Computed values

Crystal & Space group & Case & Method & Remark & Result & lab value \\
\hline
Ti$_{6}$AuAs$_{2}$ & P$\bar{6}$2m & (10$\bar{1}$0) slab, d$_{slab}$ = 18.2 Å & hybrid DFT (HSE06) & - & work function φ 4.14 eV & - \\
cubic potassium metatantalate & - & substitutional Cr on the Ta site, doped with 12.5% chromium & TPSS & - & net magnetic moment of the simulation cell (spin only) 1 Bohr magnetons; maximum spin magnetic moment on a single atom 0.917 Bohr magnetons & - \\
2H-NbS2 & P63/mmc & - & r²SCAN+D3(BJ) & doubtful: the cells may differ in a second way, such as a distortion that only some of them made, so their differences needn't come from the stated change & near-Fermi-level density of states (DOS, window half-width ≈ 0.4 eV) 0.693 states/eV per atom & - \\
tetragonal perovskite barium metatitanate & - & - & GAM & doubtful: it relaxed to a cell whose proportions differ from the given one's by over 8% & calculated maximum bandgap in the neighbourhood of the Fermi energy 1.793 eV; calculated energy of the lowest unoccupied state relative to the highest occupied state 1.793 eV & band gap 3.05 eV (approximate value) \\
Sc2PtSn & P4/mmm & (110) surface, 9.3 Å film & DFT (r2SCAN) & - & work function φ 3.76 eV & - \\
MgCu2SiSe4 & I-42m & (100) surface, 11.3 Å film & DFT (r2SCAN) & - & EA 4.57 eV & - \\
Zr4SnSe5Te5 & P3m1 & - & r²SCAN+D3(BJ) & - & near-Fermi-level density of states (DOS, window half-width ≈ 0.4 eV) 0.202 states/eV per atom & - \\
Y$_{2}$Co$_{2}$In & P4/mbm & - & PBEsol+SOC & doubtful & maximum spin magnetic moment on a single atom 0.442 Bohr magnetons & - \\
stishovite (silicon(IV) oxide) & P4$_{2}$/mnm & substitutional Li on the Si site, on 1 of 8 sublattice sites & DFT (r2SCAN) & doubtful: the moment doesn't fit the electron count, so bands are partly filled on this k-mesh & net magnetic moment of the simulation cell (spin only) 2.86 Bohr magnetons; maximum spin magnetic moment on a single atom 0.311 Bohr magnetons & - \\
SrRhO$_{6}$I & P312 & neutral interstitial Cu atom, calculated in a cell of 27 atoms & hybrid DFT (HSE06) & - & calculated maximum bandgap in the neighbourhood of the Fermi energy 1.883 eV; calculated energy of the lowest unoccupied state relative to the highest occupied state 0.000 eV & - \\
Mg$_{2}$Zn$_{2}$Te$_{3}$Se & Pm & - & DFT (r2SCAN) & - & CBM effective mass 0.18 mₑ & - \\
TiFe$_{2}$Al & P4/mmm & neutral interstitial O atom, calculated in a cell of 32 atoms & DFT (PBEsol) & - & near-Fermi-level density of states (DOS, window half-width ≈ 0.4 eV) 0.855 states/eV per atom; net magnetic moment of the simulation cell (spin only) 0.000 Bohr magnetons; maximum spin magnetic moment on a single atom 0.000 Bohr magnetons & - \\
K$_{2}$Al$_{2}$O$_{3}$F$_{2}$ & C2/m & substitutional S on the O site (4-fold site), on 1 of 12 sublattice sites & r²SCAN+D4 & - & calculated maximum bandgap in the neighbourhood of the Fermi energy 4.422 eV; calculated energy of the lowest unoccupied state relative to the highest occupied state 4.422 eV & - \\
MgO2 & Pa-3 & - & r²SCAN0 & - & calculated maximum bandgap in the neighbourhood of the Fermi energy 7.570 eV; calculated energy of the lowest unoccupied state relative to the highest occupied state 7.570 eV & MgO2 (Pa-3): optical gap 4.41 eV (nanostructure, UV-Vis absorption) \\
barium chromate(V) (Ba$_{3}$Cr$_{2}$O$_{8}$) & R$\bar{3}$m & substitutional La on the Ba site (6-fold site), on 1 of 6 sublattice sites & DFT (PBEsol) & doubtful: the cells may differ in a second way, such as a distortion that only some of them made, so their differences needn't come from the stated change & near-Fermi-level density of states (DOS, window half-width ≈ 0.4 eV) 0.392 states/eV per atom & - \\
Sc$_{6}$BiSe$_{3}$ & P2$_{1}$/m & (100) slab, d$_{slab}$ = 10.0 Å & rMS-RPBEl & - & work function φ 2.79 eV & - \\
Be$_{4}$Fe$_{3}$RuSi$_{4}$ & Imm2 & - & DFT (PBEsol) & doubtful: it relaxed to a cell whose proportions differ from the given one's by over 8% & volume 10.0 Å³/atom & - \\
Mg$_{2}$Ga$_{2}$S$_{5}$ & P$\bar{3}$m1 & two-dimensional structure, 1-layer & HSE06+D3 & - & EA 3.51 eV & - \\
Ca$_{2}$CuGe$_{2}$ & C2/m & (010) slab, d$_{slab}$ = 8.6 Å & hybrid DFT (HSE06) & doubtful: it includes the strain energy of another functional's geometry & γ$_{surf}$ 1.08 J/m^2 & - \\
MgSnIn$_{4}$Se$_{8}$ & R3m & neutral vacancy on the In sublattice (6-fold site), calculated in a cell of 28 atoms & optB88-vdW & - & near-Fermi-level density of states (DOS, window half-width ≈ 0.4 eV) 0.177 states/eV per atom & - \\
Fe$_{2}$Al & I4$_{1}$/amd & (001) slab, d$_{slab}$ = 5.6 Å & GAM & - & net magnetization 1.60 μ_B/atom & - \\
In2MnZr2Se6 & C2/m & (010) surface, 11.3 Å film & DFT (r2SCAN) & - & E$_{vac}$ − E$_{VBM}$ 5.26 eV & - \\
IrNi$_{4}$ & - & thin (100)-oriented layer, thickness ≈ 8 Å, indexed as {310} in the underlying cubic cell & hybrid DFT (HSE06) & - & near-Fermi-level density of states (DOS, window half-width ≈ 0.2 eV) 0.247 states/eV per atom; spin polarization around the Fermi energy -3.82 %; maximum spin magnetic moment on a single atom 1.112 Bohr magnetons & - \\
InGa6P2As5 & Cm & neutral Ga vacancy (site 1 of 6), 28-atom cell, from the pure elements & hybrid DFT (HSE06) & doubtful: it includes the strain energy of another functional's geometry & energy of formation 4.43 eV & - \\